GaAsO4 (gallium(III) arsenate) (space group F-43m)
functional: HSE06 hybrid DFT
computed band gap: 5.0 eV

Al5InAs3P3 (space group P3m1), ε_biax = -1% in the (0001) plane
functional: PET-OMAD-S (machine-learned potential)
remark: without LO-TO splitting
highest zone-center phonon frequency: 448 cm⁻¹

NiAs-type AlAs (space group P63/mmc), +1% uniaxial strain along [0001]
functional: DFT (PBEsol)
volume: 18 Å³ per atom
expt.: unstrained AlAs (F-43m): volume 22.67 Å³/atom (diffraction)

NbTaHf (space group Imma)
functional: PET-MAD-S 1.6 (machine-learned potential)
shear modulus (Hill average): 62.15 GPa
Young's modulus (Hill average): 159.7 GPa
Poisson's ratio (Hill average): 0.285
longitudinal speed of sound in a polycrystal: 4.074 km/s
transverse speed of sound in a polycrystal: 2.235 km/s
elastic Debye temperature: 272.7 K
expt.: NbTaHf (alloy, Im-3m): Debye temperature 189 K (calorimetric, relaxation calorimetry)

GaTa2C (space group R3m)
functional: r2SCAN meta-GGA
volume: 14 Å³ per atom

MgBe2ZnSe4 (space group P-42m)
functional: PBEsol+U
volume: 20 Å³ per atom

Ga2InB2P5 (space group R3m), under 1.5 GPa
functional: HSE06 hybrid DFT
computed smallest direct gap: 1.053 eV

Ca2PdAu (space group Fm-3m), +1% biaxial strain in the (110) plane
functional: DFT (PBEsol)
density of states within about 0.2 eV of the Fermi level: 0.465 states/eV per atom
mean Fermi velocity: 6.854 10⁵ m/s
energy relative to the unstrained cell: 1.369 meV/atom
mean in-plane stress, positive in tension: 0.953 GPa